First-principles data

- CuSiO$_{3}$ (space group Pmma), +1.5% uniaxial deformation along [010]: HSE06+D3(BJ) (remark: not the ground state) atomic volume 11.3 Å^3/atom; vs measured: unstrained CuSiO3 (R-3): volume 15.50 Å³/atom (diffraction)
- Cs$_{3}$TeO$_{4}$F (space group P-43m): GGA-PBEsol E$_{form}$ -1.70 eV/atom
- Na$_{2}$GeMoN$_{4}$ (space group I-4), -1.6% uniaxial deformation along [001]: r²SCAN (remark: without LO-TO splitting) ω$_{max}$(Γ) 976 1/cm
- MoBaO$_{4}$ (space group P2$_{1}$/m): GGA-PBEsol (remark: doubtful) electron effective mass 3.41 m₀
- Al$_{2}$B$_{3}$N$_{5}$ (space group I-4m2), under 4 GPa: r²SCAN minimum optical phonon frequency ω$_{min}$ at the Γ point (imaginary modes negative) 222.4 1/cm, average high-frequency dielectric constant 4.493, n$_{∞}$ (orientational average) 2.120, linear birefringence (e-ray index minus o-ray index) -0.016
- InLuY$_{2}$Mg$_{2}$ (space group P-3m1), biaxial ε$_{∥}$ = -1.5%, (0001) plane: PET-OMAD-S (machine-learned potential) (remark: without LO-TO splitting) ω$_{max}$(Γ) 227 1/cm
- A15 PdTi$_{3}$: HSE density of states within about 0.4 eV of the Fermi energy 0.871 states/eV per atom, maximum zone-centre vibrational frequency of the computational cell 285.4 1/cm
- Bi$_{2}$SnPd (space group Cmmm): r²SCAN (remark: without LO-TO splitting) ω$_{max}$(Γ) 160 1/cm
- Ir$_{2}$Zr$_{2}$La (space group I4/mmm), under 3 GPa: GGA-PBEsol (remark: without LO-TO splitting) ω$_{max}$(Γ) 239 1/cm
- tetradymite (Bi2Te2S) (space group R-3m), +2.25% shear strain between [1-100] and [0001]: r2SCAN+rVV10 (remark: without LO-TO splitting) ω$_{max}$(Γ) 203 1/cm
- GaInBP$_{3}$ (space group Cm): AFQMC atomization energy per atom 3.958 eV/atom
- MgRbH$_{2}$F (space group P4/mmm), +2.25% strain along [110], no Poisson relaxation: SOGGA11 minimum optical phonon frequency ω$_{min}$ at the Γ point (imaginary modes negative) 106.7 1/cm, average high-frequency dielectric constant 2.912, n$_{∞}$ (orientational average) 1.706